DFT results

According to PBE0@PBE, SnGe3S6Se2 (P1) has a theoretical bandgap of 3.72 eV.
At the DFT (PBEsol) level, the hafnium zirconium tin oxide Hf₃Zr₂SnO₂ (C2) shows an E_f of -1.43 eV/atom.
According to PBEsol+D3, a Ge substitutional on N (GeN) in wurtzite AlN (P6₃mc) (under +2.4% of biaxial strain in the (0001) plane, 1 in 24) has a total magnetic moment per cell of 1 μ_B and a largest single-site spin moment (m_max) of 0.403 μ_B.
At the r²SCAN+D3(BJ)-ATM level, C (101̄1) (R3̄) (13.4 Å film, hydrogen-capped) shows an electron affinity of 0.66 eV.
At the HSE06@PBE level, WSeS (P6̄m2) shows a theoretical largest gap near E_F of 1.323 eV and a theoretical energy of the lowest unoccupied state relative to the highest occupied state of 1.323 eV. Measurements on WSeS (P3m1) find an optical gap of 1.89 eV (film, 1 layer, 4 K, reflectance contrast and photoluminescence).
At the DFT (r2SCAN) level, Nb substituting for Ta in TiTaAl6 (P4/mmm) (1 in 4) shows a density of electronic states g(E) within roughly 0.4 eV on either side of the Fermi level of 0.293 states/eV per atom.
According to PET-OMAD-S (machine-learned potential), the (1 0 0) surface plane of aluminum gallium nitride AlGaN₂ (Pca2₁) (11.0 Å film) has a surface energy per unit area of 1.98 J/m^2.
According to hybrid DFT (HSE06), t-Te (0001) (9.9 Å film) has a theoretical bandgap of 0.00 eV. As measured, bulk Te (P3121) has a band gap of 0.33 eV.
At the DFT (r2SCAN) level, the (112̄0) surface plane of potassium mercury phosphide K₄HgP₂ (R3̄m) (8.4 Å film) shows an electron affinity of 2.14 eV.
At the SevenNet-l3i5 (machine-learned potential) level, a neutral Ta antisite on the W site (TaW) in tantalum tungsten molybdenum phosphide TaWMoP₃ (P3m1) (24-atom cell, from the pure elements) shows a defect formation enthalpy ΔH_f of -1.07 eV.
At the r²SCAN+rVV10 level, a free-standing 2D crystal of Pt₂SSe₃ (Pm) (2 layers) (remark: doubtful) shows an electron affinity of 5.01 eV.
According to DFT (PBEsol), the (1 1 0) surface plane of RuNiAl₂ intermetallic (P4/mmm) (8.4 Å film) has a surface energy per unit area of 2.20 J/m^2.
At the DFT (PBEsol) level, Pd substituting for Pt in RuPt (P4/mmm) (under -1.6% of biaxial strain in the (001) plane, 12.5% Pd) shows a lattice constant a of 2.656 angstrom.
According to r²SCAN+rVV10, a S substitutional on Br (SBr) in Li₅Cl₃Br₂ (R3̄m) (1 in 8) (remark: doubtful: the moment doesn't fit the electron count, so bands are partly filled on this k-mesh) has a total magnetic moment per cell of 0.778 μ_B and a largest single-site spin moment (m_max) of 0.364 μ_B.
At the DFT (PBEsol) level, In₄As₃Sb (I4̄2m) shows a D_calc of 5.619 g cm⁻³, an average distance from each atom to its closest neighbor of 2.661 angstrom, a lattice constant a of 6.202 angstrom, a c-axis length of 12.38 angstrom and an average bond length from As to its 4 closest atoms of 2.650 angstrom.
According to DFT (PBE), rutile-type CaBr₂ (0 0 1) (P4₂/mnm) (6.6 Å film) has an electron affinity of 2.23 eV.
At the Stillinger-Weber (force field) level, Cd₄Hg₄Te₃SSe₄ (R3m) shows a single-crystal elastic constant C44 of 19.41 GPa, a Γ-point frequency of the computational cell's topmost phonon branch of 328.6 cm⁻¹ and a mixing enthalpy with respect to R3m CdHgSSe and R3m CdHgTeSe of 6.368 meV per atom.
At the DFT (PBE) level, Sb substituting for Si (site 2 of 3) in Pd4GeSi3 (Pm) (under -3% of biaxial strain in the (010) plane (on the ordered crystal's own axes), 8.33% Sb) shows a density of electronic states g(E) within roughly 0.4 eV on either side of the Fermi level of 0.285 states/eV per atom.
At the WC level, the vanadium tin molybdenum oxide V₂SnMoO₈ (Immm) shows a density of electronic states g(E) within roughly 0.4 eV on either side of the Fermi level of 0.474 states/eV per atom, a degree of spin polarisation around E_F of 80.62 % and a largest single-site spin moment (m_max) of 1.277 μ_B.
At the DFT (PBE) level, the (100) surface of D022 VNi3 (I4/mmm) (7.1 Å film) shows a density of electronic states g(E) within roughly 0.2 eV on either side of the Fermi level of 1.257 states/eV per atom.
At the DFT (PBEsol) level, ScGaO3 (C2/m) shows a theoretical smallest valence-to-conduction band gap at the same k-point of 3.279 eV.
According to DFT-LDA, CsRbSnBr4Cl2 (I-4m2) has an atomic volume of 30.3 Å³ per atom.
According to PET-OMat-S (machine-learned potential), Ga₄SbP₃ (P4̄3m) has a shear modulus (VRH average) of 40.81 GPa, a Young's modulus (Voigt–Reuss–Hill average) of 100.9 GPa, a mixing enthalpy with respect to F4̄3m GaSb and F4̄3m GaP of 59.22 meV per atom, a Poisson's ratio (Hill) of 0.236, a Vickers hardness (empirical model) of 6.163 GPa and a longitudinal wave velocity of the polycrystalline aggregate of 5.149 km s⁻¹.
According to DFT (PBE), HfMgB4 (Immm) has an average bond length from Hf to its 12 closest atoms of 2.512 angstrom.